Calculated properties

compound	space group	system	method	remark	result	observed
Ga2CS	R3m	-	PBEsol	doubtful	lattice parameter a 3.468 Å	-
Heusler FeCo2In(110)	-	4.2 Å slab	PW91	-	E_vac − EF 4.38 eV	-
CdZnSSe(11-20)	R3m	8.0 Å slab	PBEsol	-	ionisation energy 5.85 eV	-
TiPtSiGe(100)	Pmn2_1	7.3 Å slab	r2SCAN	-	density of states within about 0.2 eV of the Fermi energy 0.664 states/eV per atom	-
VSi3C4	P3m1	neutral C vacancy (site 2 of 4), 32-atom cell	PBEsol	-	density of states within about 0.4 eV of the Fermi energy 0.276 states/eV per atom; electron spin polarization in an energy window around EF 17.90 %; total magnetization of the cell 3.805 Bohr magnetons; max. atomic spin moment ms 1.237 Bohr magnetons	-
LaIrGe3	I4mm	-	PBE	-	theoretical band gap 0.00 eV	band gap 0 eV (a metal, no gap)
InAlAs2	R3m	neutral Al monovacancy (site 1 of 2), relative to the pure elements, supercell of 32 atoms	LAK	doubtful: it includes the strain energy of another functional's geometry	ΔEf 4.14 eV	-
SrAu5	P6/mmm	-	PET-OMAD-S (machine-learned potential)	-	E_f -0.43 eV atom⁻¹	-
W4Ge3Si5	Cm	neutral Si-on-Ge antisite (site 1 of 3), 36-atom cell	PBEsol	-	average outward movement of the atoms coordinating the defect site -0.024 Å; maximum host-atom displacement Δr_max 0.029 Å	-
magnesium telluride (MgTe)	-	(10-10)-oriented film, roughly 12 angstroms thick	PBE+D3+SOC	-	ionisation energy 5.60 eV	-
TiMoC2	R-3m	(11-20) surface, 4.5 Å film	WC	-	density of states within about 0.2 eV of the Fermi energy 0.411 states/eV per atom	-
HgZn4Se3Te2(11-20)	R3m	4.2 Å slab	LDA	-	ionisation energy 5.83 eV	-